Computed values

crystal  space group  system  method  calculated band-gap energy [eV]  experiment
Zr₂TiMo₃  P6₃/mmc, hexagonal  -  DFT-PBE  0.0  -
zircon-type LuPO₄  I4₁/amd, tetragonal  -  DFT-r2SCAN  6.8  optical gap = 8.6 eV (host exciton creation energy)
SrHgSbH  P3m1, trigonal  -  DFT-HSE06  0.8  -
BiCuP₂Se₆  P-31c, trigonal  -  DFT-HSE06  1.7  band gap = 1.2 eV (powder, 295 K, diffuse reflectance)
orthorhombic BaCl₂  Pnma, orthorhombic  -  r2SCAN+rVV10  5.5  -
BaCdTe₂  Pnma, orthorhombic  treated as non-magnetic  r2SCAN+rVV10  1.7  -
KMgInAs₂  P3m1, trigonal  -  HSEsol  0.6  -
Mg₃WO₆  R-3, rhombohedral  -  DFT-r2SCAN  3.8  -
SrS  Pm-3m, cubic  -  DFT-HSE06  2.7  SrS (Fm-3m): band gap = 4.1 eV (298 K)
BOF  Pca2₁, orthorhombic  -  DFT-r2SCAN  9.9  -
half-Heusler LiGaSn  -  -  DFT-HSE06  0.1  -
CsBaF₃  R3c, rhombohedral  -  DFT-HSE06  7.6  -